We ran GGA-PBEsol on tetragonal Y2LuGaN in P4/mmm, #123 and found that its lowest optical phonon at the zone centre (negative if imaginary) is 92.46 cm⁻¹.
We ran HSE on CaLaNi2Si4 in Amm2 and found that its elastic Debye temperature is 461.7 K.
When tetragonal In2GaP2Sb in I-4m2, #119 (under 2 GPa) is calculated with r²SCAN, the volume is 25.8 Å³ per atom.
When monoclinic ordered Ge0.25Si0.75 in Cc, #9 (+3% [100] uniaxial strain) is calculated with GFN1-xTB (tight binding), the density of states within about 0.2 eV of the Fermi level is 0.121 states/eV per atom, the energy relative to the unstrained cell is 5.708 meV/atom and the uniaxial stress, positive in tension is 2.771 GPa.
When L12 TiPd3 (+3% [111] uniaxial strain) is calculated with HSE, the volume is 14.9 Å³ per atom. As measured, unstrained TiPd3 (Pm-3m) has a volume of 13.94 Å³/atom (diffraction).
We ran GGA-PBEsol on Mg4SnSSe4 in R3m (remark: without LO-TO splitting) and found that its highest zone-center phonon frequency is 321 cm⁻¹.
When trigonal In2AlN3 in P-3m1, #164 (-1.6% isotropic strain within the (0001) plane) is calculated with GGA-PBEsol, the energy relative to the unstrained cell is 8.856 meV/atom and the mean in-plane stress, positive in tension is -7.849 GPa.
When tetragonal ordered Ge0.75Si0.25 in P-4m2, #115 is calculated with optPBE-vdW, the formation energy is 0.02 eV per atom.